Within r²SCAN0, rock-salt SrSe (Fm-3m) is found to have a static dielectric constant ε_0 of 9.8. In experiments on it, the static permittivity is 8.5.

LiGdF4 (I41/a) was studied in r²SCAN+D4, with HSE06's ε∞, where its static dielectric constant ε_0 equals 7.9.

Within PBEsol, orthorhombic strontium diazide (Sr(N3)2) (Fddd) is found to have a static dielectric constant ε_0 of 6.5. When it is measured, the static permittivity is 8.3.

α-SnSe (Pnma) was studied in r²SCAN+rVV10, where its static dielectric constant ε_0 equals 30.4. Measurements on it find a static permittivity of 45 (orthorhombic, distorted NaCl).

triclinic zinc molybdenum oxide was studied in HSEsol, where its static dielectric constant ε_0 equals 8.5. As measured, it has a static permittivity of 8.67 (ceramic, microwave frequency).

tetragonal Ba2TbNbO6 (I4/m) was studied in r²SCAN+rVV10, where its static dielectric constant ε_0 equals 39.3. In the lab, Ba(Tb0.5Nb0.5)O3 (alloy, complex perovskite) shows a static permittivity of 39 (at microwave frequency).

Within r²SCAN, ferroelectric LiNbO3 (R3c) is found to have a static dielectric constant ε_0 of 33.6. Experiment gives it a static permittivity of 28 (single crystal, 298 K, component along modulating field).

monoclinic nickel tungsten oxide (NiWO4) (P2/c) was studied in PBE, where its static dielectric constant ε_0 equals 20.1. In the lab, it shows a static permittivity of 13.3 (wolframite, ceramic, microwave frequency).

spinel silver orthomolybdate was studied in PBE, where its static dielectric constant ε_0 equals 13.1. When it is measured, the static permittivity is 8.1 (polycrystal, microwave permittivity).

Within LDA, triclinic barium zinc diphosphate (BaZnP2O7) (P-1) is found to have a static dielectric constant ε_0 of 9.1.

Within revPBE+D3, LiI (Fm-3m) is found to have a static dielectric constant ε_0 of 11.6. In experiments on LiI (Fm-3m), the static permittivity is 16.85.

PbO (P4/nmm) was studied in r²SCAN+rVV10, where its static dielectric constant ε_0 equals 15.8. In the lab, it shows a static permittivity of 25.9 (tetragonal, 298 K).